Simulation summary

compound; symmetry; case; method; remark; result; measured
W3Co2Al3; P-62m; under biaxial strain of -1.2% in the (11-20) plane; HSE06 hybrid DFT; -; "density of states within about 0.2 eV of the Fermi energy 0.415 states/eV per atom; E_strained − E_unstrained 3.801 meV/atom; average in-plane stress (σ_xx + σ_yy)/2 (tensile > 0) -3.544 GPa"; -
AgC2N3; Pnma; +2.4% biaxial (100) strain at constant perpendicular cell length; r2SCAN meta-GGA; -; "mean nearest-neighbor separation 1.338 Å; min. N–1NN distance 1.171 Å; longest N bond length in the first coordination shell 1.287 Å"; -
wadsleyite (Mg2SiO4); Imma; -; HSE06+BSE; -; refractive index at λ = 589 nm from the Bethe–Salpeter equation 1.736; refractive index = 1.702 (β, polycrystal, at 589 nm, mean index, very fine-grained pseudo-isotropic sample)
TiW2Mo3Co7; R3m; -; DFT (PBEsol); -; "density of states within about 0.4 eV of the Fermi energy 1.208 states/eV per atom; spin polarisation near the Fermi level -4.21 %; max. atomic spin moment m_s 0.693 Bohr magnetons"; -
211 MAX phase Ti2AlC; -; uniaxial strain ∥ [1-100]: -3%, transverse dimensions constant; HSE06 hybrid DFT; -; "density of states within about 0.2 eV of the Fermi energy 0.242 states/eV per atom; E_strained − E_unstrained 14.34 meV/atom; applied uniaxial stress (σ > 0 for tension) -11.30 GPa"; -
C3H6N8; P-1; under biaxial strain of +2% in the (001) plane; r2SCAN+D3(BJ); -; volume per atom 8.6 Å^3/atom; unstrained C3H6N8 (P-1): volume = 8.57 Å³/atom (150 K, diffraction)
COS; R3m; P = 2 GPa; DFT-LDA; -; volume per atom 15.8 Å^3/atom; -
SrPdCuAsSb; P4/nmm; -; MACE-MPA-0 (machine-learned potential); -; "second-order elastic constant C44 26.36 GPa; ν (Hill average) 0.338; polycrystalline longitudinal sound velocity 3.648 km s⁻¹; transverse wave speed c_T in a polycrystalline solid 1.807 km s⁻¹; θ_D from the mean sound velocity 216.8 K"; -
Y2AuMg; Fm-3m; keeping the Y2AuZn lattice; rev-vdW-DF2; -; "density of states within about 0.2 eV of the Fermi energy 0.867 states/eV per atom; mean Fermi velocity ⟨v_F⟩ 3.299 10⁵ m/s"; -
In3Al3Sb4As2; P3m1; -; DFT (PBEsol); -; volume per atom 29.7 Å^3/atom; -
B2 CoGa; Pm-3m; uniaxially strained by +1.2% along [001]; DFT (PBEsol); -; volume per atom 11.5 Å^3/atom; unstrained CoGa (Pm-3m): volume = 11.98 Å³/atom (diffraction)
CaLa2ZrO6; R3; -; GAM; doubtful; harmonic mean of the directional hole effective masses 2.590 mₑ; -
Mg3Cd2ZnTe6; P3m1; -; MACE-MPA-0+D3(BJ) (machine-learned potential); -; "second-order elastic constant C44 9.90 GPa; ν (Hill average) 0.363; polycrystalline longitudinal sound velocity 3.489 km s⁻¹; transverse wave speed c_T in a polycrystalline solid 1.617 km s⁻¹; θ_D from the mean sound velocity 169.0 K"; -
W2Mo2S5Te3; P3m1; -; rev-vdW-DF2; doubtful: the gap is so narrow that the bands may be crossed or inverted; calculated band gap 0.06 eV; -
TaV3Au8; Immm; -; DFT (PBEsol); doubtful; net spin moment 0.03 Bohr magnetons per atom; -
MnFe3Pt; I4mm; -; LDA (VWN); -; "density of states within about 0.2 eV of the Fermi energy 1.318 states/eV per atom; spin polarisation near the Fermi level -10.12 %; max. atomic spin moment m_s 2.762 Bohr magnetons"; -
MoCr4Zn; F-43m; -; DFT (PBEsol); -; E_form 0.11 eV per atom; -
NiP; Pnma; on the lattice of RuP; DFT (PBEsol); -; density of states within about 0.4 eV of the Fermi energy 0.579 states/eV per atom; -
NaSr2Fe2N3; Cc; -; r2SCAN meta-GGA; -; calculated min. direct gap 0.950 eV; -
PtPd7; Cmmm; uniaxially strained by +3% along [001]; r2SCAN meta-GGA; -; "longest Pd bond length in the first coordination shell 2.800 Å; mean strain normal to the load axis -1.215 %"; -
Pu2Au2In; P4/mbm; -; PBEsol+D3(BJ); not the ground state; "density of states within about 0.2 eV of the Fermi energy 3.423 states/eV per atom; spin polarisation near the Fermi level 84.26 %; max. atomic spin moment m_s 4.896 Bohr magnetons"; -
Bi4Sc4Se8TeS3; Pm; -; r2SCAN+D3(BJ); -; harmonic mean of the directional hole effective masses 0.530 mₑ; -
Li2Ba2AsBi; Amm2; -; vdW-DF-C09; doubtful: it includes the strain energy of another functional's geometry; total energy with respect to the P-6m2-ordered phase -0.339 meV/atom; -
YCoIn5; P4/mmm; +2.4% uniaxial strain along [001]; r2SCAN meta-GGA; -; "density of states within about 0.2 eV of the Fermi energy 0.350 states/eV per atom; E_strained − E_unstrained 4.184 meV/atom; applied uniaxial stress (σ > 0 for tension) 2.431 GPa"; -
Co8NiAg; P3m1; +3% biaxial strain in the (11-20) plane, other dimensions held; DFT (PBEsol); -; "mean nearest-neighbor separation 2.454 Å; min. Ni–1NN distance 2.505 Å; longest Ni bond length in the first coordination shell 2.566 Å"; -
Ca2Ge4Se3S3; P2/m; -; HSE06 hybrid DFT; -; volume per atom 22.6 Å^3/atom; -
Ca3Sc3Si2TaO14; P321; -; r2SCAN meta-GGA; -; E_form -3.46 eV per atom; -
Si7C5Ge2; R3m; -; r2SCAN meta-GGA; doubtful: it includes the strain energy of another functional's geometry; E_form 0.07 eV per atom; -
Pd3Ni13; P-6m2; -; HSE06 hybrid DFT; -; "density of states within about 0.4 eV of the Fermi energy 0.395 states/eV per atom; spin polarisation near the Fermi level -49.10 %; max. atomic spin moment m_s 1.125 Bohr magnetons"; -
MgSc2GeN4; I-42m; -0.5% uniaxial strain along [100]; DFT-LDA; -; calculated band gap 2.71 eV; -
Ta8Ru3Zn; P4/mmm; P = 8 GPa; DFT (PBEsol); -; density of states within about 0.4 eV of the Fermi energy 0.705 states/eV per atom; -
ZrW2MoSi4; C2/m; -; MACE-MPA-0 (machine-learned potential); doubtful: it relaxed to a cell whose proportions differ from the given one's by over 8%; "polycrystalline shear modulus in the Voigt-Reuss-Hill approximation 34.65 GPa; modulus of elasticity (Hill average) 97.59 GPa; ν (Hill average) 0.408; polycrystalline longitudinal sound velocity 5.022 km s⁻¹; transverse wave speed c_T in a polycrystalline solid 1.979 km s⁻¹; θ_D from the mean sound velocity 266.9 K"; -